Simulation summary

A (11-20) film of InGaN2 (about 8 Å thick (on the ordered crystal's own axes), with Y for the outermost In) was studied in GGA-PBEsol, where its calculated smallest direct gap equals 1.376 eV.

Within LDA, the niobium monophosphide (110) surface (I4_1md) (slab thickness = 3.5 Å) (remark: doubtful: it includes the strain energy of another functional's geometry) is found to have a surface energy of 2.5 J/m².

Within PBE+D3(BJ), a 2D sheet of WMoSe4 (C2/m) (2 monolayers) is found to have a calculated band gap of 1.2 eV. Experiment gives Mo0.5W0.5Se2 (monolayer, P63/mmc) an optical gap of 1.57 eV (monolayer, 300 K, photoluminescence).

the aluminium nitride (11-20) surface (slab thickness = 9.4 Å) was studied in SCAN (remark: doubtful: it includes the strain energy of another functional's geometry), where its surface energy equals 2.5 J/m².

Within GGA-PBEsol, a V(Bi)^{0} center in a sheet of BiInBr6 (with +2.4% equibiaxial in-plane strain applied to a 32-atom cell) is found to have a calculated widest gap near the Fermi level of 1.877 eV and a calculated gap between filled and empty levels of 0.823 eV.

Within GGA-PBE, a Si(Ni)^{0} center in LaNiSi (I4_1md) (30 atoms per supercell, pure elements as reference) is found to have a formation energy of -0.3 eV.

Within GW (G0W0@PBE), ferroelectric LN is found to have a calculated band gap of 5.0 eV. Experiment gives it a band gap of 4.0 eV (approximate value).

Within PBE+D3(BJ), BaBiO2Br (I4mm) is found to have a formation energy of -2.0 eV per atom.

Within GGA-PBEsol, the MnP-type palladium monosilicide (001) surface (Pnma) (slab thickness = 15.2 Å) is found to have a mean distance to the nearest neighbour of 2.421 Å, a distance between the film's outermost nuclei of 14.06 Å and a shortest distance between two atoms of 2.398 Å.

Within r²SCAN, a P(Si) center (next to 2 C) in Si3C (P-4m2) (1/24 substitution) is found to have a density of states within about 0.4 eV of the Fermi level of 0.090 states/eV per atom.

A V(Sc)^{0} center (site 3 of 4) in Sc5Al3N8 (Cmm2) (supercell of 32 atoms) was studied in GGA-PBEsol, where its largest spin moment on one atom equals 0.117 μB.

Within r²SCAN, a V(Si)^{0} center in rutile-type silicon dioxide (supercell of 24 atoms) (remark: doubtful: the moment doesn't fit the electron count, so bands are partly filled on this k-mesh) is found to have a net spin moment of the cell of 3.861 μB and a largest spin moment on one atom of 0.507 μB.

the caesium iodide (001) surface (Fm-3m) (slab thickness = 7.6 Å) was studied in LDA, where its surface energy equals 0.1 J/m².

Within GGA-PBEsol, the In3PAsSb (11-20) surface (P3m1) (slab thickness = 6.5 Å) is found to have a mean distance to the nearest neighbour of 2.617 Å, a distance between the film's outermost nuclei of 5.247 Å and a shortest distance between two atoms of 2.517 Å.

A sheet of orthorhombic GeS (Pnma) (2 layers) was studied in rev-vdW-DF2, where its electron affinity equals 3.7 eV. As measured, GeS (Pnma) has an electron affinity of 4.11 eV (photoemission ionisation energy minus band gap).

Within r2SCAN+rVV10, the half-Heusler yttrium platinum antimonide (110) surface (slab thickness = 4.6 Å) is found to have a surface energy of 1.4 J/m².

the SrCu4As2 (10-10) surface (R-3m) (slab thickness = 6.1 Å) was studied in PET-OMat-S (machine-learned potential), where its surface energy equals 0.8 J/m².

A V(Sn)^{0} center (next to 3 Ge and 1 Si) in Sn3Ge3Si4 (Cm) (30 atoms per supercell, pure elements as reference) was studied in GGA-PBEsol (remark: doubtful), where its formation energy equals 1.9 eV.

MgZnCl4 (C2/m) was studied in LDA (remark: doubtful: it includes the strain energy of another functional's geometry), where its formation energy equals -1.7 eV per atom.

Cu2SnS3 (Cc) was studied in GGA-PBEsol, where its lattice constant a equals 6.606 Å, its lattice constant b equals 11.44 Å, its lattice constant c equals 6.629 Å, its density equals 4.817 g/cm³, its mean distance to the nearest neighbour equals 2.299 Å and its β of the conventional cell equals 109.7 °. As measured, it has a = 6.653, b = 11.537, c = 6.665 Å (single crystal, single-crystal X-ray diffraction, on the paper's own axes) and a density of 4.708 g/cm³ (monoclinic, X-ray density).

Within PBE+D3(BJ), the SnGeO4 (001) surface (P-42_1m) (slab thickness = 18.3 Å) (remark: doubtful: it includes the strain energy of another functional's geometry) is found to have a surface energy of 2.4 J/m².

Within HSE06@PBE, the (111) surface of cubic diamond (carbon) (slab thickness 18.6 Å, H-passivated) is found to have a calculated band gap of 3.3 eV. When bulk C (diamond, Fd-3m) is measured, the band gap is 5.4 eV (298 K).

Within GGA-PBEsol, the (100) surface of YNbO4 (P21) (5.1 Å film) is found to have a surface energy of 1.0 J/m².

Within PBEsol+D3(BJ), a 2D sheet of BiSb3Se6 (Cm) (2 monolayers) (remark: doubtful) is found to have an electron affinity of 4.9 eV.